According to DFT-PBEsol, the (100) surface plane of CsPb$_2$Cl$_5$ (Immm) (thickness t = 6.5 Å) has a theoretical band gap of 2.92 eV. In experiments on bulk CsPb2Cl5 (tetragonal layered, I4/mcm), the optical gap is 4.27 eV (optical absorption).